{"compound": "trigonal MgCuS₂", "space_group": "#156", "method": "LDA", "remark": "without LO-TO splitting", "highest optical phonon frequency at Γ [cm-1]": 376}
{"compound": "cubic magnesium scandium sulfide (MgSc₂S₄)", "space_group": "#227", "system": "-1.5% uniaxial strain along [001]", "method": "GGA-PBEsol", "remark": "without LO-TO splitting", "highest optical phonon frequency at Γ [cm-1]": 365}
{"compound": "rhombohedral LaTlSe₂", "space_group": "#166", "method": "PET-OMat-S (machine-learned potential)", "remark": "without LO-TO splitting", "highest optical phonon frequency at Γ [cm-1]": 147}
{"compound": "trigonal Al₃B₃As₄Sb₂", "space_group": "#156", "method": "MACE-MPA-0 (machine-learned potential)", "remark": "without LO-TO splitting", "highest optical phonon frequency at Γ [cm-1]": 470}
{"compound": "tetragonal Mg₄ZrTaFe₂Rh₈", "space_group": "#139", "method": "PET-OMat-S (machine-learned potential)", "remark": "without LO-TO splitting", "highest optical phonon frequency at Γ [cm-1]": 346}
{"compound": "cubic perovskite BZO", "system": "-3% biaxial strain in the (110) plane, other dimensions held", "method": "GGA-PBEsol", "remark": "without LO-TO splitting", "highest optical phonon frequency at Γ [cm-1]": 615, "lab value": "unstrained BaZrO3 (cubic perovskite, Pm-3m): highest zone-centre phonon = 516 cm⁻¹ (single crystal, infrared reflectivity with Kramers-Kronig analysis)"}
{"compound": "tetragonal YCo₂Ge₂", "space_group": "#139", "method": "r²SCAN", "remark": "without LO-TO splitting", "highest optical phonon frequency at Γ [cm-1]": 305}
{"compound": "trigonal Ti₃TaTl₂C₂", "space_group": "#156", "method": "PET-MAD-S 1.6 (machine-learned potential)", "remark": "without LO-TO splitting", "highest optical phonon frequency at Γ [cm-1]": 608}
{"compound": "tetragonal PdAuSb₄", "space_group": "#123", "method": "r²SCAN", "remark": "without LO-TO splitting", "highest optical phonon frequency at Γ [cm-1]": 137}
{"compound": "tetragonal ordered Ga₀.₂Al₀.₈Sb₀.₄As₀.₆", "space_group": "#119", "method": "MACE-MPA-0 (machine-learned potential)", "remark": "without LO-TO splitting", "highest optical phonon frequency at Γ [cm-1]": 334}
{"compound": "tetragonal Nb₄AlSn", "space_group": "#97", "method": "HSE", "remark": "without LO-TO splitting", "highest optical phonon frequency at Γ [cm-1]": 394}
{"compound": "orthorhombic V₆Cr₅In", "space_group": "#71", "method": "GGA-PBEsol", "remark": "without LO-TO splitting", "highest optical phonon frequency at Γ [cm-1]": 335}
{"compound": "AgCuCoSn", "space_group": "Pmmm", "method": "PET-OMAD-S (machine-learned potential)", "remark": "without LO-TO splitting", "highest optical phonon frequency at Γ [cm-1]": 219}
{"compound": "cubic NiHgC₆N₆", "space_group": "#225", "method": "MACE-MPA-0 (machine-learned potential)", "remark": "without LO-TO splitting", "highest optical phonon frequency at Γ [cm-1]": 2216}
{"compound": "rhombohedral Rh₃Ni", "space_group": "#166", "method": "MACE-MPA-0 (machine-learned potential)", "remark": "without LO-TO splitting", "highest optical phonon frequency at Γ [cm-1]": 248}
{"compound": "tetragonal LaNi₂S₄", "space_group": "#88", "method": "GGA-PBEsol", "remark": "without LO-TO splitting", "highest optical phonon frequency at Γ [cm-1]": 409}
{"compound": "trigonal CuPtF₆", "space_group": "#163", "method": "GGA-PBEsol", "remark": "without LO-TO splitting", "highest optical phonon frequency at Γ [cm-1]": 554}
{"compound": "MgSbF5", "space_group": "Immm", "method": "PET-MAD-S 1.6 (machine-learned potential)", "remark": "without LO-TO splitting", "highest optical phonon frequency at Γ [cm-1]": 582}
{"compound": "trigonal Co₈PtIr", "space_group": "#156", "method": "SevenNet-0 (machine-learned potential)", "remark": "without LO-TO splitting", "highest optical phonon frequency at Γ [cm-1]": 298}
{"compound": "rhombohedral BiY₂FeO₆", "space_group": "#146", "method": "GGA-PBEsol", "remark": "not the ground state; without LO-TO splitting", "highest optical phonon frequency at Γ [cm-1]": 568}
{"compound": "monoclinic Ga₂Si₂O₇", "space_group": "#12", "method": "GGA-PBEsol", "remark": "without LO-TO splitting", "highest optical phonon frequency at Γ [cm-1]": 1197}
{"compound": "SrCaFeH6", "space_group": "F-43m", "method": "MACE-MPA-0 (machine-learned potential)", "remark": "without LO-TO splitting", "highest optical phonon frequency at Γ [cm-1]": 1721}
{"compound": "cubic ZrRuFePb", "space_group": "#216", "method": "GGA-PBEsol", "remark": "without LO-TO splitting", "highest optical phonon frequency at Γ [cm-1]": 207}
{"compound": "tetragonal Ru₃Ni", "space_group": "#123", "method": "PET-OMat-S (machine-learned potential)", "remark": "without LO-TO splitting", "highest optical phonon frequency at Γ [cm-1]": 233}
{"compound": "orthorhombic CsSnI₂Br", "space_group": "#47", "method": "optB88-vdW", "remark": "without LO-TO splitting", "highest optical phonon frequency at Γ [cm-1]": 111}
{"compound": "cubic BaAg₄Sn", "space_group": "#216", "method": "PET-OMat-S (machine-learned potential)", "remark": "without LO-TO splitting", "highest optical phonon frequency at Γ [cm-1]": 163}
{"compound": "rhombohedral LiSbSe₂", "space_group": "#166", "method": "LDA", "remark": "without LO-TO splitting", "highest optical phonon frequency at Γ [cm-1]": 269}
{"compound": "orthorhombic Sc₂AlSi₂", "space_group": "#71", "method": "MACE-MPA-0 (machine-learned potential)", "remark": "without LO-TO splitting", "highest optical phonon frequency at Γ [cm-1]": 409}
{"compound": "cubic MgScIr₄", "space_group": "#216", "method": "MACE-MPA-0 (machine-learned potential)", "remark": "without LO-TO splitting", "highest optical phonon frequency at Γ [cm-1]": 239}
{"compound": "monoclinic Mg₂SnZnO₄", "space_group": "#10", "method": "MACE-MPA-0 (machine-learned potential)", "remark": "without LO-TO splitting", "highest optical phonon frequency at Γ [cm-1]": 498}
{"compound": "tetragonal LuPd₅Al₄", "space_group": "#123", "method": "PET-OMat-S (machine-learned potential)", "remark": "without LO-TO splitting", "highest optical phonon frequency at Γ [cm-1]": 307}
{"compound": "hexagonal ordered NaHgGe₀.₅Sn₀.₅", "space_group": "#187", "method": "PBEsol+SOC", "remark": "without LO-TO splitting", "highest optical phonon frequency at Γ [cm-1]": 185}